{"compound": "monoclinic BaCs2O8Te2", "space_group": "Cm", "method": "DFT-r2SCAN", "heat of formation [eV atom⁻¹]": -1.69}
{"compound": "triclinic AlO4P", "space_group": "P1", "method": "DFT-r2SCAN", "volume [Å³ per atom]": 13.1, "experiment": "AlO4P (P3221): volume 12.88 Å³/atom (298 K, diffraction)"}
{"compound": "monoclinic Cr2O5Sn", "space_group": "Cc", "method": "r²SCAN+U+rVV10", "volume [Å³ per atom]": 10.8}
{"compound": "monoclinic Br3F5", "space_group": "Cm", "method": "diffusion Monte Carlo on cohesion (with LDA's fixed nodes, against r²SCAN+rVV10)", "ΔE_coh (DMC − DFT) [eV atom⁻¹]": -0.24}
{"compound": "triclinic Ge3In3Te5", "space_group": "P1", "method": "r²SCAN+rVV10", "magnetization M [μB/atom]": 0.00}
{"compound": "orthorhombic F2Ge", "space_group": "P212121", "method": "DFT-r2SCAN", "calculated Eg^dir [eV]": 4.82}
{"compound": "tetragonal Al8CuFe6Pd", "space_group": "P4/mmm", "method": "DFT-r2SCAN", "incompressibility [GPa]": 140}
{"compound": "hexagonal O2Sc2Te", "space_group": "P63/mmc", "method": "r²SCAN+rVV10", "incompressibility [GPa]": 122}
{"compound": "monoclinic La2O11Th4", "space_group": "Cm", "method": "DFT-r2SCAN", "incompressibility [GPa]": 160}
{"compound": "La3CuO5", "space_group": "P21/m", "method": "r²SCAN+rVV10", "magnetization M [μB/atom]": 0.00}
{"compound": "tetragonal AsCs4F15Mn3", "space_group": "P4/nmm", "method": "r²SCAN+U", "heat of formation [eV atom⁻¹]": -2.86}
{"compound": "monoclinic BiNb2O7", "space_group": "P21/c", "method": "r²SCAN+rVV10", "ρ [g/cc]": 6.25, "energy relative to the most stable decomposition products [meV atom⁻¹]": 40, "cohesive energy per atom [eV atom⁻¹]": 6.00}
{"compound": "YNi2Au3", "space_group": "Cm", "method": "DFT-r2SCAN", "heat of formation [eV atom⁻¹]": -0.47}
{"compound": "triclinic BaGa3La5", "space_group": "P1", "method": "DFT-r2SCAN", "volume [Å³ per atom]": 33.7}
{"compound": "CuMg4V2O10", "space_group": "C2/m", "method": "DFT-HSE06", "magnetization M [μB/atom]": 0.00}
{"compound": "triclinic S17Se13W9", "space_group": "P1", "method": "DFT-HSE06", "calculated Eg^dir [eV]": 2.10}
{"compound": "CsCl-type BrCs", "method": "DFT-r2SCAN", "volume [Å³ per atom]": 40.4}
{"compound": "orthorhombic Cr2SnTe5", "space_group": "Cmcm", "method": "r²SCAN+rVV10", "heat of formation [eV atom⁻¹]": -0.28}
{"compound": "CaNdNi6", "space_group": "R3m", "method": "DFT-r2SCAN", "remark": "4f moments left out; the magnetic order is undecided", "site magnetic moment (max.) [Bohr magnetons]": 0.49, "saturation magnetization [T]": 0.15, "abs((N_↑ − N_↓)/(N_↑ + N_↓)) at EF [%]": 36}
{"compound": "tetragonal CrNb5O4", "space_group": "P4/mmm", "method": "DFT-r2SCAN", "heat of formation [eV atom⁻¹]": -1.62}
{"compound": "cubic CoNiTi4", "space_group": "F-43m", "method": "DFT-r2SCAN", "remark": "the magnetic order is undecided", "site magnetic moment (max.) [Bohr magnetons]": 0.16, "saturation magnetization [T]": 0.09, "abs((N_↑ − N_↓)/(N_↑ + N_↓)) at EF [%]": 19, "energy of the lowest non-ferromagnetic order relative to the ferromagnetic state [meV per magnetic atom]": 2}
{"compound": "tetragonal As2CdSn2", "space_group": "P4/mmm", "method": "r²SCAN+rVV10", "volume [Å³ per atom]": 24.8}
{"compound": "Ti3TcO8", "space_group": "C222", "method": "DFT-r2SCAN", "volume [Å³ per atom]": 11.6}
{"compound": "tetragonal O6Rh2W", "space_group": "P42/mnm", "method": "r²SCAN+U", "magnetization M [μB/atom]": 0.00}